Calculated properties

[r2SCAN meta-GGA] ordered CdSe₀.₇₅S₀.₂₅ [#31], (010)-oriented surface: surface energy σ = 0.34 J m⁻²
[r2SCAN meta-GGA] Th3P4 [I-43d]: mean atomic volume = 23.3 Å³ per atom [measured: volume = 22.85 Å³/atom (diffraction)]
[HSE06 hybrid DFT] CaICl [#12]: electron Fermi-surface complexity factor calculated with the HSE06 hybrid functional = 2, effective mass m* of electrons along the axis of smallest mass from the HSE06 hybrid functional = 0.63 mₑ, maximum eigenvalue of the electron effective mass tensor at the HSE06 level = 2.40 mₑ, HSE06 minimum direct CB1–CB2 splitting near the CBM = 0.01 eV, assured n-type complexity factor calculated with the HSE06 hybrid functional = 1.4, assured electron density-of-states effective mass (HSE06) = 0.91 mₑ
[r2SCAN meta-GGA] NaCoMnGeO₆ [#149]: mean atomic volume = 11.7 Å³ per atom
[Meep, on r2SCAN] Hf₂ReRh [#225]: dense-line contrast of the mask = 94.2 %, mask ΔBF between two pitches = 6.1 nm
[AMSET without the carriers' screening of phonons (r2SCAN's bands fitted to HSE06's, with spin-orbit coupling)] YTa₃S₆ [#182], temperature: 900, bands: hse06, carriers: holes, doping: 19: μ_p at 900 K from AMSET = 51 cm² V⁻¹ s⁻¹, μ_h (AMSET, 900 K, second-best axis) = 57 cm² V⁻¹ s⁻¹, Fröhlich scattering fraction for holes in the impurity-free crystal at 900 K = 97 %, inverse hole lifetime due to polar phonons in the impurity-free crystal at 900 K = 65.5 per ps, μ_p from AMSET at 900 K and 10¹⁹ holes/cm³ = 42 cm² V⁻¹ s⁻¹, AMSET electrical conductivity at 900 K for a hole concentration of 10¹⁹ cm⁻³ = 68 S/cm
[r2SCAN meta-GGA] ZrMoC₂ [#194]: computed band-gap energy = 0.00 eV
[r2SCAN meta-GGA] Al3BC [P63/mmc]: formation energy from the elements = 0.14 eV/atom
[r2SCAN+rVV10] Y3Te4 [Pm-3m]: bulk modulus B = 59 GPa
[G₀W₀@r2SCAN, with spin-orbit coupling where it matters, averaged at 300 K, over all directions] tetragonal inverse spinel Mg₂SnO₄, start: r²SCAN, carriers: electrons: average electron effective mass (G0W0) = 0.34 mₑ
[r2SCAN meta-GGA] Ni3InGa2 [P6/mmm], spin-orbit: if heavy: ρ_ph(300 K) along the most conductive axis = 3.74 μΩ cm, ratio of the resistivity along the least conductive direction to that along the most conductive = 7.40, phonon contribution to the resistivity at 77 K from Ziman's formula with the r2SCAN functional and any spin-orbit coupling (SOC) correction = 1.40 μΩ cm, temperature coefficient of the phonon-limited resistivity at 300 K (r2SCAN, with any spin-orbit correction) = 0.361 % per K, electron Drude lifetime τ_D at T = 300 K from r2SCAN, with spin–orbit correction if any = 18.3 fs, ω_p (r2SCAN + SOC correction, if any) = 5.51 eV
[r2SCAN+rVV10] NiPSe [Pbcn]: volumetric mass density = 5.46 g/cm^3, E_hull (compound itself excluded from the hull) = 46 meV/atom, atomisation energy per atom = 4.07 eV/atom